- Al₂Pd₅Y in I4/mmm, under 20 GPa: BEEF-vdW near-Fermi-level density of states (DOS, window half-width ≈ 0.2 eV) 0.255 states/eV per atom
- SrPb2SnTe3S in Pm, +2% uniaxial strain along [100], other dimensions held: B3LYP calculated VBM–CBM gap 1.64 eV
- ordered In₀.₅Al₀.₅P₀.₅Sb₀.₅ in P4̄m2: PBE0 average volume per atom 27.1 A^3/atom
- Ta2CrFeRu2 in C2/m, +4.5% uniaxial strain along [100]: r²SCAN (remark: doubtful) average volume per atom 14.8 A^3/atom
- Na₃PTe₄ in Pmn2₁: r²SCAN ΔH_f -0.58 eV per atom
- Mo₃Nb₅ in P4/mmm, under 15 GPa: r²SCAN cell length a 3.169 angstrom, length of lattice vector c 12.71 angstrom, mass density 9.788 g/cm^3, mean nearest-neighbor separation 2.722 angstrom, min. Nb–1NN distance 2.715 angstrom, maximum first-shell bond length around niobium 3.239 angstrom
- C₅H₁₀N₂O₇P₂ in P1̄, under 6 GPa: rVV10 harmonic average of the effective mass of holes over crystal directions 2.852 m_0
- C4H8N10S8 in P-1: HSE06+D3(BJ) (remark: without LO-TO splitting) highest-frequency Γ mode without LO–TO splitting 3417 1/cm
- C₈H₁₆N₂O₈S₂ in P1̄, under 6 GPa: r2SCAN+D3(BJ) (remark: doubtful: the cell isn't fully relaxed) average volume per atom 7.5 A^3/atom; vs experiment: C8H16N2O8S2 (P-1) at ambient pressure: volume = 9.32 Å³/atom (295 K, diffraction)
- SO₂ in Aea2: vdW-DF2 calculated min. direct gap 2.759 eV
- CdAu₄Hf in C2/m: r²SCAN average volume per atom 18.5 A^3/atom
- VAuF₆ in R3̄, uniaxially strained by +2% along [0001]: r²SCAN average volume per atom 13.7 A^3/atom